First-principles data

At the r2SCAN+U level, yttrium aluminum tungsten oxide (Y7AlW8O32) (Fmm2) shows a bulk modulus B of 156 GPa.
At the r²SCAN level, cobalt nickel beryllium boride (CoNiBeB) (F-43m) shows a bulk modulus B of 252 GPa.
At the r2SCAN+D4 level, HgBiO2Cl (P21/m) shows a bulk modulus B of 43 GPa.
According to r²SCAN, titanium vanadium zinc carbide (TiV2ZnC2) (R-3m) has a bulk modulus B of 181 GPa.
According to r²SCAN, chromium tungsten nitride (Cr2W10N13) (P4/mbm) has a bulk modulus B of 338 GPa.
According to r²SCAN, hafnium tantalum nitride (HfTaN3) (R-3) has a bulk modulus B of 259 GPa.
At the r2SCAN+rVV10 level, CdF2·2H2O (C2221) shows a bulk modulus B of 59 GPa.
At the r²SCAN level, Al6Au3CuPd6Ni2 (Amm2) shows a bulk modulus B of 166 GPa.
According to r2SCAN+U+rVV10, vanadium tungsten oxide (V2W3O14) (R-3m) has a bulk modulus B of 60 GPa.
At the r²SCAN level, Al7Si4As7 (P3m1) shows a bulk modulus B of 79 GPa.
According to r2SCAN+rVV10, chalcopyrite AlAgS2 has a bulk modulus B of 73 GPa.
According to r2SCAN+U+rVV10, lithium iron oxide (Li2Fe2O3) (C2) has a bulk modulus B of 130 GPa.
At the r2SCAN+rVV10 level, PoO(TeO3) (Ima2) shows a bulk modulus B of 47 GPa.
At the r²SCAN level, yttrium aluminum silicide (YAlSi) (Cmcm) shows a bulk modulus B of 94 GPa.
At the r2SCAN+D4 level, BiSb4Te2 (C2/m) shows a bulk modulus B of 39 GPa.
According to r2SCAN+U, cobalt platinum gold oxide (Co5PtAu6O12) (P-31m) has a bulk modulus B of 157 GPa.
At the r²SCAN level, SnAlCuGeN4 (I-4) shows a bulk modulus B of 181 GPa.
According to r2SCAN+rVV10, Ga3SbCl6 (P21) has a bulk modulus B of 10 GPa.
According to r²SCAN, SrReO4 (I41/a) has a bulk modulus B of 73 GPa.
According to r²SCAN, Li3Zn4NbS8 (P-4) has a bulk modulus B of 48 GPa.
According to r²SCAN, cesium palladium gold iodide (Cs2PdAuI5) (P4/mmm) has a bulk modulus B of 20 GPa.
According to r²SCAN, Hf5RhGa2 (I4/mcm) has a bulk modulus B of 125 GPa.
When InPO4 (Cmcm) is measured, the bulk modulus is 97 GPa (powder, synchrotron XRD in a diamond anvil cell). According to r²SCAN, InPO4 (P3121) has a bulk modulus B of 20 GPa.
At the r²SCAN level, KNaSr4Ti4Ta2N12 (P4/nmm) shows a bulk modulus B of 112 GPa.
According to r2SCAN+rVV10, calcium lead cadmium fluoride (CaPbCdF6) (P-3m1) has a bulk modulus B of 94 GPa.
At the r2SCAN+rVV10 level, LiCaAs (P-62m) shows a bulk modulus B of 49 GPa.
At the r²SCAN level, zirconium telluride (Zr5Te4) (I4/m) shows a bulk modulus B of 72 GPa.
According to r2SCAN+U, V3CeCa3NaO13 (P-1) has a bulk modulus B of 76 GPa.
At the r²SCAN level, thallium tungsten oxide (Tl2WO6) (P21/c) shows a bulk modulus B of 107 GPa.
At the r²SCAN level, sodium niobium nitride (NaNbN2) (I-42d) shows a bulk modulus B of 71 GPa.
At the r²SCAN level, Cd2Rh5SiB2 (Pmmm) shows a bulk modulus B of 197 GPa.
At the r²SCAN level, Zr3In (Pm-3n) shows a bulk modulus B of 101 GPa.